Calculated properties

We ran HSE06 on Na2SeO4 (space group #70) (+2.4% [001] uniaxial strain, lateral dimensions fixed) and found that its calculated E_g (direct) is 5.267 eV.
We ran GGA-PBE on TiSiC2 (space group #156) (in the unit cell of HfSiC2) and found that its calculated E_g (direct) is 1.352 eV.
When ScYAl2O6 (space group Imm2) is calculated with GGA-PBEsol, the calculated E_g (direct) is 3.866 eV.
When ZrOS (space group #198) (under biaxial strain of +1.5% in the (001) plane) is calculated with HSE06@PBE, the calculated E_g (direct) is 4.411 eV.
When ordered Na0.5Li0.5SbF6 (space group #166) is calculated with GGA-PBE, the calculated E_g (direct) is 5.034 eV.
When HfZr3S8 (space group Amm2) is calculated with HSE06@PBE, the calculated E_g (direct) is 2.021 eV.
When InGa3Al2N6 (space group P3m1) (-2.4% biaxial strain in the (0001) plane) is calculated with GGA-PBE, the calculated E_g (direct) is 0.763 eV.
We ran GGA-PBEsol on HfO2 (space group Pca21) and found that its calculated E_g (direct) is 4.665 eV. In the lab, HfO2 (phase not stated) shows a smallest direct gap of 5.9 eV.
When Ge6TeSe5 (space group Cm) is calculated with GGA-PBE, the calculated E_g (direct) is 0.321 eV.
When Sr2ZrSnO6 (space group Amm2) is calculated with LDA, the calculated E_g (direct) is 2.755 eV.
We ran r²SCAN on Os2P2NCl (space group Pc) and found that its calculated E_g (direct) is 0.582 eV.
When Bi2Sc2Se3Te3 (space group Cm) is calculated with LDA, the calculated E_g (direct) is 0.334 eV.
We ran r²SCAN on lithium niobite (LiNbO2) (under biaxial strain of +1% in the (11-20) plane) and found that its calculated E_g (direct) is 1.763 eV.
We ran HSE06@PBE on HfSnSSe3 (space group #156) and found that its calculated E_g (direct) is 1.703 eV.
We ran GGA-PBEsol on AsB3O6 (space group #5) (uniaxial strain ∥ [001]: +3%) and found that its calculated E_g (direct) is 4.724 eV.
We ran HSE06@PBE on CdAlS2Cl (space group #10) (at 3 GPa) and found that its calculated E_g (direct) is 2.650 eV.
When 1T-SnSSe (under biaxial strain of -0.5% in the (0001) plane) is calculated with GW (G₀W₀@PBE), the calculated E_g (direct) is 1.949 eV.
When ordered Ge0.5Si0.5O2 (space group #65) is calculated with GW (G₀W₀@LDA), the calculated E_g (direct) is 5.479 eV.
We ran r²SCAN on sellaite (MgF2) (at 2.5 GPa) and found that its calculated E_g (direct) is 8.260 eV. Measurements on MgF2 (P42/mnm) at ambient pressure find a band gap of 12.0 eV.
When ordered In0.6Al0.4Sb (space group #119) (in the unit cell of Ga3Al2Sb5) is calculated with r2SCAN+D3(BJ), the calculated E_g (direct) is 1.258 eV.
We ran HSE06@PBE on MgZn5O6 (space group #156) (uniaxial strain ∥ [1-100]: +1%) and found that its calculated E_g (direct) is 2.791 eV.
When AgHgSbS3 (space group Cc) is calculated with LDA, the calculated E_g (direct) is 1.002 eV.
When LuScAl2O6 (space group #146) is calculated with HSE06, the calculated E_g (direct) is 6.794 eV.
We ran HSE06@PBE on SiC (space group P63mc) (+1% biaxial strain in the (0001) plane) and found that its calculated E_g (direct) is 4.124 eV. Measurements on unstrained SiC (3C, F-43m) find a smallest direct gap of 6.0 eV (298 K).
When ordered Ge0.3125Si0.6875 (space group #6) (ε_biax = +1% in the (001) plane, all other strains zero) is calculated with GGA-PBE, the calculated E_g (direct) is 0.622 eV.
We ran r²SCAN on ordered Mg0.5Zn0.5O (space group #160) (ε_biax = -4.5% in the (0001) plane, all other strains zero) and found that its calculated E_g (direct) is 2.329 eV. In experiments on Mg0.5Zn0.5O (alloy, P63mc), the band gap is 4.5 eV (film).
When Ge2Si3 (space group Cm) (at 3 GPa) is calculated with HSE06, the calculated E_g (direct) is 1.479 eV.
We ran HSE06@PBE on ordered Sn0.5Ge0.25Si0.25O2 (space group #44) and found that its calculated E_g (direct) is 3.152 eV.
We ran PBE0 on ordered AlAs0.25Sb0.75 (space group #160) (under biaxial strain of +1% in the (0001) plane) and found that its calculated E_g (direct) is 1.712 eV.
We ran LDA on Pb2InNbO6 (space group #38) (under biaxial strain of +2% in the (100) plane) and found that its calculated E_g (direct) is 2.613 eV.
We ran HSEsol on HfSiO4 (space group #65) (in the unit cell of GeSiO4) and found that its calculated E_g (direct) is 3.522 eV.
We ran HSE06 on Zn3SSe2 (space group #63) and found that its calculated E_g (direct) is 1.536 eV.